{"formula": "As4BeSiSnZn", "sg": "I-4, tetragonal", "xc": "MACE-MPA-0 (machine-learned potential)", "E_f [eV per atom]": -0.17}
{"formula": "HfS8Sn2Zr", "sg": "C2/m, monoclinic", "xc": "MACE-MPA-0 (machine-learned potential)", "Hill-averaged shear modulus GH [GPa]": 23.01, "polycrystalline Young's modulus (Hill) [GPa]": 58.08, "Hill-averaged Poisson ratio": 0.262, "longitudinal acoustic velocity (polycrystalline average) [km s⁻¹]": 4.034, "shear sound speed (polycrystalline) [km s⁻¹]": 2.291, "Debye temperature (elastic) [K]": 262.5}
{"formula": "BaBiNa", "sg": "F-43m, cubic", "xc": "PET-OMat-S (machine-learned potential)", "E_f [eV per atom]": -0.69}
{"formula": "CaNi3Al2", "sg": "P6/mmm", "xc": "LAK", "E_f [eV per atom]": -0.41}
{"formula": "KNa2OPS3", "sg": "Cm, monoclinic", "case": "biaxially strained by +4.5% in the (001) plane", "xc": "DFT (r2SCAN)", "cell length a [angstrom]": 8.097, "unit cell dimension b [angstrom]": 9.987, "c [angstrom]": 5.648, "D_calc [g/cm^3]": 2.146, "average nearest-neighbor distance [angstrom]": 2.118, "shortest O–neighbor distance in the first coordination shell [angstrom]": 1.531}
{"formula": "BaTlS6I", "sg": "P-6m2", "xc": "WC", "remark": "doubtful", "density of electronic states g(E) within roughly 0.2 eV on either side of the Fermi level [states/eV per atom]": 0.302}
{"formula": "MnIrPtAu", "sg": "Pmmm", "xc": "DFT (r2SCAN)", "remark": "not the ground state", "average volume per atom [Å^3/atom]": 15.2}
{"formula": "AlSb", "sg": "P63/mmc", "case": "-2% biaxial strain in the (0001) plane", "xc": "DFT-LDA", "remark": "doubtful", "total energy per atom referenced to zero strain [meV per atom]": 4.344}
{"formula": "MgZnO2", "sg": "Pmc21", "xc": "DFT-LDA", "average volume per atom [Å^3/atom]": 11.4}
{"formula": "Au2Ge2ScY", "sg": "P3m1, trigonal", "case": "biaxially strained by +0.8% in the (0001) plane", "xc": "DFT (r2SCAN)", "cell length a [angstrom]": 4.409, "c [angstrom]": 7.109, "D_calc [g/cm^3]": 9.338, "average nearest-neighbor distance [angstrom]": 2.722, "shortest Sc–neighbor distance in the first coordination shell [angstrom]": 2.873, "distance from scandium to the furthest atom in its first coordination sphere [angstrom]": 3.562}
{"formula": "Ga2In2S3Te", "sg": "P3m1, trigonal", "xc": "LAK", "computed direct band gap [eV]": 0.950}
{"formula": "AsGa4N3", "sg": "P3m1, trigonal", "case": "uniaxially strained by +1.5% along [1-100]", "xc": "PET-MAD-S 1.6 (machine-learned potential)", "frequency of the lowest Γ-point optical mode (negative values denote imaginary frequencies) [cm-1]": 66.24}
{"formula": "Ca3Zn", "sg": "Pm-3m, cubic", "case": "cell parameters taken from Ca3Mg", "xc": "DFT (r2SCAN)", "remark": "without LO-TO splitting", "ω_max(Γ) [cm-1]": 193}
{"formula": "MnNb2Ti3", "sg": "R-3m, rhombohedral", "xc": "DFT (PBEsol)", "average volume per atom [Å^3/atom]": 15.7}
{"formula": "bct silicon", "sg": "I4/mmm, tetragonal", "case": "at 4 GPa", "xc": "SevenNet-0 (machine-learned potential)", "average volume per atom [Å^3/atom]": 20.4, "measured": "Si (Fd-3m) at ambient pressure: volume = 20.02 Å³/atom (diffraction)"}
{"formula": "HfMnRhRu", "sg": "F-43m, cubic", "xc": "RPA@PBEsol", "remark": "doubtful: it includes the strain energy of another functional's geometry", "E_f [eV per atom]": -0.56}
{"formula": "Sr2PtAl", "sg": "R3m", "case": "-1% uniaxial strain along [11-20]", "xc": "MACE-MPA-0 (machine-learned potential)", "remark": "without LO-TO splitting", "ω_max(Γ) [cm-1]": 275}
{"formula": "full-Heusler AlRu2Ta", "xc": "DFT (r2SCAN)", "cell length a [angstrom]": 6.146, "D_calc [g/cm^3]": 11.73, "average nearest-neighbor distance [angstrom]": 2.661, "measured": "a = 6.13 Å (powder X-ray diffraction)"}
{"formula": "SrCa2Au", "sg": "P4mm", "xc": "TM", "remark": "doubtful: it includes the strain energy of another functional's geometry", "E_f [eV per atom]": -0.29}
{"formula": "TiOsTe", "sg": "F-43m", "xc": "DFT (r2SCAN)", "Hill-averaged Poisson ratio": 0.327, "longitudinal acoustic velocity (polycrystalline average) [km s⁻¹]": 5.024, "shear sound speed (polycrystalline) [km s⁻¹]": 2.550, "Debye temperature (elastic) [K]": 317.4}
{"formula": "Pt2S4Se2Sn", "sg": "P3m1, trigonal", "case": "uniaxially strained by +3% along [1-100]", "xc": "DFT-LDA", "computed direct band gap [eV]": 0.771}
{"formula": "GaInV10", "sg": "C2/m, monoclinic", "xc": "DFT (r2SCAN)", "shortest Ga–neighbor distance in the first coordination shell [angstrom]": 2.679, "distance from gallium to the furthest atom in its first coordination sphere [angstrom]": 3.097}
{"formula": "LaSc3GaN5", "sg": "R3m", "xc": "PET-OMat-S (machine-learned potential)", "bulk elastic modulus [GPa]": 169}
{"formula": "Ag2CuSnTe4", "sg": "I-42m, tetragonal", "xc": "WC", "density of electronic states g(E) within roughly 0.2 eV on either side of the Fermi level [states/eV per atom]": 0.480}
{"formula": "SrLa2Ag", "sg": "P4mm", "xc": "PET-OMat-S (machine-learned potential)", "remark": "without LO-TO splitting", "ω_max(Γ) [cm-1]": 102}
{"formula": "O8PbSi2Sn", "sg": "Cmmm, orthorhombic", "case": "cell parameters taken from SnGeSi2O8", "xc": "SCAN", "computed band gap [eV]": 2.72}
{"formula": "ScPdCuGe2", "sg": "I-4m2", "case": "-3.6% biaxial strain in the (001) plane", "xc": "SevenNet-l3i5 (machine-learned potential)", "total energy per atom referenced to zero strain [meV per atom]": 17.51, "mean in-plane stress σ∥ (positive = tensile) [GPa]": -4.984}
{"formula": "CoCuIn2", "sg": "P4/mmm, tetragonal", "xc": "HSE12s", "remark": "not the ground state; doubtful: it relaxed to a cell whose proportions differ from the given one's by over 8%", "average volume per atom [Å^3/atom]": 17.8}
{"formula": "NaAgPbCdCl6", "sg": "R3", "xc": "r2SCAN+D3(BJ)", "computed band gap [eV]": 3.45}
{"formula": "Al3Ga2Sc", "sg": "P-4m2, tetragonal", "xc": "DFT-LDA", "average volume per atom [Å^3/atom]": 17.3}
{"formula": "Cd3HfMg3O8", "sg": "C2/m, monoclinic", "xc": "hybrid DFT (HSE06)", "remark": "doubtful: it includes the strain energy of another functional's geometry", "Mg6HfO8–Cd6HfO8 mixing energy (Fm-3m endmembers as reference) [meV per atom]": 69.48}
{"formula": "AuCuZn", "sg": "P3m1, trigonal", "xc": "DFT (r2SCAN)", "average volume per atom [Å^3/atom]": 14.2}